Calculated properties

lithium gadolinium fluoride in I41/a was studied in PBEsol, where its volume equals 12 Å³/atom.
HgIn2Se4 in I-4 (on the r2SCAN+rVV10 structure) was studied in CAM-B3LYP, where its calculated least direct gap equals 3.76 eV. When it is measured, the band gap is 1.45 eV.